Computed values

With PET-OMAD-S (machine-learned potential), we obtain for Zn3As2 (Pn-3m) (at 6 GPa) an average volume per atom of 18.6 Å^3/atom. In experiments on Zn3As2 (Pn-3m) at ambient pressure, the volume is 19.61 Å³/atom (diffraction). With r2SCAN+rVV10, we obtain for WMoS4 (P-6m2) an average volume per atom of 18.1 Å^3/atom. With MACE-MPA-0 (machine-learned potential), we obtain for tetragonal ScTi₃Al₁₂ (P4mm) an average volume per atom of 15.9 Å^3/atom. With r²SCAN, we obtain for orthorhombic Sr₂HfTiO₆ (Amm2) an average volume per atom of 13.1 Å^3/atom. Calculations on GaAlAs2 (P-4m2) with PBE+D3(BJ) yield an average volume per atom of 22.9 Å^3/atom. With GGA-PBE, we obtain for BaSrHf2O6 (Pmm2) (+2% biaxial strain in the (100) plane) an average volume per atom of 15.1 Å^3/atom. With PET-OMat-S (machine-learned potential), we obtain for sinoite (disilicon dinitride oxide) an average volume per atom of 12.2 Å^3/atom. In the lab, Si2N2O (Cmc21) shows a volume of 11.81 Å³/atom (diffraction). With PBE+D3(BJ), we obtain for GaB3N3P (Pmm2) an average volume per atom of 11.8 Å^3/atom. Calculations on zircon-type ZrSiO₄ (under uniaxial strain of -4.5% in the [110] direction) with GGA-PBE yield an average volume per atom of 11.0 Å^3/atom. Experiment gives unstrained ZrSiO4 (I41/amd) a volume of 10.95 Å³/atom (diffraction). Calculations on CdHgTe2 (P3m1) (-2% uniaxial strain along [11-20]) with Stillinger-Weber (force field) yield an average volume per atom of 33.6 Å^3/atom. Calculations on FeNi2ZnAl2 (Pm) (+1% uniaxial strain along [001]) with GGA-PBE yield an average volume per atom of 12.1 Å^3/atom. With GGA-PBEsol, we obtain for orthorhombic barium diselenide (Cmcm) an average volume per atom of 34.0 Å^3/atom. When BaSe2 (C2/c) is measured, the volume is 33.10 Å³/atom (diffraction). Calculations on AgCu3Pd2Sn2 (R3m) with MACE-MPA-0 (machine-learned potential) yield an average volume per atom of 16.0 Å^3/atom. With GGA-PBEsol, we obtain for orthorhombic AlCoPtNi (Pmmm) (under uniaxial strain of +2% in the [001] direction) an average volume per atom of 12.3 Å^3/atom. With PET-OMat-S (machine-learned potential), we obtain for cubic copper cobaltite (Fd3̄m) ((001) biaxial strain, ε = +1.6%) an average volume per atom of 9.6 Å^3/atom. With GGA-PBE, we obtain for tetragonal In₅P₃Sb₂ (I4̄m2) an average volume per atom of 30.7 Å^3/atom. Calculations on tetragonal Na₄MnN₂S (P4/mmm) with MACE-MPA-0 (machine-learned potential) yield an average volume per atom of 16.9 Å^3/atom. Calculations on trigonal PdNiIn₃ (P3m1) (under uniaxial strain of +1.5% in the [0001] direction) with PET-OMAD-S (machine-learned potential) yield an average volume per atom of 18.6 Å^3/atom. With GGA-PBEsol, we obtain for orthorhombic Si₃Ge₅ (Pmm2) an average volume per atom of 21.6 Å^3/atom. Calculations on Sc2InAl2N5 (R3m) (R3m order with 25% unlike pairs) with PET-OMat-S (machine-learned potential) yield an average volume per atom of 10.6 Å^3/atom. Calculations on orthorhombic PbSi₂Ge₃ (C222₁) with GGA-PBE yield an average volume per atom of 25.1 Å^3/atom. Calculations on rhombohedral bismuth ferrite (R3c) (at 10 GPa) with r²SCAN yield an average volume per atom of 11.6 Å^3/atom. As measured, BiFeO3 (R3c) at ambient pressure has a volume of 12.36 Å³/atom (296 K, diffraction). Calculations on In3GaNAs3 (Pm) with PET-OMAD-S (machine-learned potential) yield an average volume per atom of 23.2 Å^3/atom. Calculations on ZnAl2O4 (I4/mmm) with GGA-PBEsol yield an average volume per atom of 10.4 Å^3/atom. Experiment gives ZnAl2O4 (Fd-3m) a volume of 9.46 Å³/atom (diffraction). Calculations on delta′-niobium nitride (initial space group P63/mmc) with GGA-PBE yield an average volume per atom of 10.7 Å^3/atom. In the lab, it shows a volume of 10.55 Å³/atom (diffraction). With PET-OMat-S (machine-learned potential), we obtain for orthorhombic Zr₃TaSi₈ (C222) an average volume per atom of 16.1 Å^3/atom. Calculations on rhombohedral Ga₃InO₆ (R3) with GGA-PBEsol yield an average volume per atom of 10.4 Å^3/atom. With LDA, we obtain for orthorhombic AuBiH₄ (Cmmm) (at 4.5 GPa) an average volume per atom of 11.3 Å^3/atom. With PBE+D3(BJ), we obtain for trigonal Ta₂Mo₂S₇Se (P3m1) an average volume per atom of 18.3 Å^3/atom. With GFN1-xTB (tight binding), we obtain for rhombohedral Pb₄GeSeTe₄ (R3m) an average volume per atom of 28.7 Å^3/atom. With MACE-MPA-0+D3(BJ) (machine-learned potential), we obtain for high quartz (silica) ((0001) biaxial strain, ε = +3%) an average volume per atom of 14.1 Å^3/atom. Experiment gives unstrained SiO2 (P6222) a volume of 13.23 Å³/atom (diffraction). With AM05, we obtain for monoclinic Ta₂TiNbV₂C₄ (Pm) an average volume per atom of 11.5 Å^3/atom.